Simulation summary

* Bi2OS2 (space group P4/nmm), ε_biax = +3% in the (001) plane: vdW-DF-C09 (remark: without LO-TO splitting) highest Γ-point phonon frequency 438 cm-1
* intermetallic NbCu3 (space group P4/nmm): PET-OMat-S (machine-learned potential) (remark: without LO-TO splitting) highest Γ-point phonon frequency 241 cm-1
* aluminum tantalum oxide AlTaO4 (space group F-43m), at the lattice parameters of AlVO4: HSE06 (remark: without LO-TO splitting) highest Γ-point phonon frequency 1271 cm-1
* intermetallic Ba2Ir2Zn (space group Immm): PET-OMat-S (machine-learned potential) (remark: without LO-TO splitting) highest Γ-point phonon frequency 170 cm-1
* AgBiF4 (space group I41/amd), +1.6% biaxial strain in the (001) plane: r2SCAN (remark: without LO-TO splitting) highest Γ-point phonon frequency 416 cm-1
* ferroelectric LiNbO3 (space group R3c): PBEsol (remark: without LO-TO splitting) highest Γ-point phonon frequency 876 cm-1; vs lab value: LiNbO3 (R-3): highest zone-centre phonon 738 cm⁻¹ (powder, Raman scattering)
* ordered Mg0.5Cd0.5Se0.5Te0.25S0.25 (space group P1): r2SCAN (remark: without LO-TO splitting) highest Γ-point phonon frequency 322 cm-1
* intermetallic TiAg (space group Pmma), ε_biax = -1.2% in the (010) plane: HSE06 (remark: without LO-TO splitting) highest Γ-point phonon frequency 230 cm-1
* intermetallic MnCo2Sn3 (space group Cmmm), ε_biax = +1% in the (100) plane: r2SCAN (remark: doubtful: the cells may be in different spin or electronic states, so their differences needn't come from the stated change; without LO-TO splitting) highest Γ-point phonon frequency 247 cm-1
* Hg2CdSTe2 (space group C222): Stillinger-Weber (force field) (remark: doubtful: it relaxed to a cell whose proportions differ from the given one's by over 8%; without LO-TO splitting) highest Γ-point phonon frequency 320 cm-1
* 2H-CuYO2, uniaxial strain ε = -0.8% along [0001]: PBEsol (remark: without LO-TO splitting) highest Γ-point phonon frequency 740 cm-1
* ordered Mg0.25Cd0.75Se0.25Te0.75 (space group P3m1), uniaxial strain ε = +0.75% along [11-20]: PBEsol (remark: without LO-TO splitting) highest Γ-point phonon frequency 261 cm-1